{"compound": "SnSe2", "space_group": "I-42d", "system": "(110) surface, 22.3 Å film", "lab value": "SnSe2 (P-3m1): electron affinity 5.18 eV (n-type)", "method": "PBE+D3(BJ)", "electron affinity χ [eV]": 5.05}
{"compound": "InAs", "system": "slab cut parallel to the (110) plane, around 13 angstroms thick, outermost arsenic swapped out for phosphorus", "method": "DFT (LDA)", "electron affinity χ [eV]": 4.66}
{"compound": "AlCr3O4Cl4", "space_group": "Amm2, no. 38", "system": "2D sheet, 2-layer-thick film", "method": "rev-vdW-DF2", "remark": "doubtful", "electron affinity χ [eV]": 4.96}
{"compound": "HfSiC2(11-20)", "space_group": "R3m, no. 160", "system": "4.9 Å slab", "method": "DFT (r2SCAN)", "electron affinity χ [eV]": 3.55}
{"compound": "InGaSSe", "space_group": "R3m", "system": "sheet, 3 layers", "method": "PBE0@PBE", "remark": "doubtful", "electron affinity χ [eV]": 4.20}
{"compound": "SnS2(001)", "space_group": "Fd-3m, no. 227", "system": "7.9 Å slab", "lab value": "SnS2 (2H polytype, hexagonal layered, P-3m1): electron affinity 4.16 eV (single crystal, (001) face, 300 K, IPES and XPS secondary electron cut-off)", "method": "DFT (LDA)", "electron affinity χ [eV]": 5.34}
{"compound": "Y2O3(0001)", "space_group": "R-3c, no. 167", "system": "7.6 Å slab", "lab value": "Y2O3 (Ia-3): electron affinity 1.84 eV", "method": "HSE06@PBE", "electron affinity χ [eV]": 1.09}
{"compound": "ZnGaInO4(11-20)", "space_group": "R3m, no. 160", "system": "5.0 Å slab", "method": "DFT-PBE", "electron affinity χ [eV]": 4.75}